Computed values

According to r2SCAN, Na₄SiSe₄ (space group P4̄2₁c, #114) has a bulk modulus K of 22 GPa.

At the r2SCAN+D4 level, (Cl₂O)(Cl₂)₂·H₂O (space group P2₁, #4) shows a calculated direct band gap of 2.09 eV.

According to r2SCAN, Li₄PtN₂ (space group Immm, #71) has a bulk modulus K of 53 GPa.

According to rev-vdW-DF2, BaPdS₂ (space group Cmcm, #63) has a cell volume per atom of 25.2 A^3/atom.

At the HSE06 level, arsenopyrite-type RhSb₂ shows a calculated band-gap energy of 0.11 eV.

According to r2SCAN, LaYOs₄Si₄ (space group P4/nmm, #129) has a calculated band-gap energy of 0.00 eV.

According to HSE06, Cs₂RbAs (space group P6₃/mmc, #194) has a calculated direct band gap of 0.77 eV.

According to PBE, PdSn₄ (space group Ccce, #68) has a cell volume per atom of 24.9 A^3/atom. Measurements on PdSn4 (Ccce) find a volume of 23.55 Å³/atom (diffraction).

According to r2SCAN, MnFe₂AlO₄(OH)₄ (space group P2₁, #4) has a mass density of 4.25 g/cc, an energy relative to competing phases of 35 meV atom⁻¹ and an energy of cohesion of 4.76 eV atom⁻¹.

According to HSEsol, AlBS₃ (space group P1̄, #2) has a cell volume per atom of 19.6 A^3/atom.

At the r2SCAN+rVV10 level, Cu₂IO₆ (space group C2, #5) shows a net magnetic moment μ of 0.11 μB/atom.

According to r2SCAN+rVV10, 1T-Nb₂CS₂ has a mass density of 5.41 g/cc, an energy relative to competing phases of 36 meV atom⁻¹, an energy of cohesion of 6.53 eV atom⁻¹ and a N(E_F) of 0.29 per eV per atom.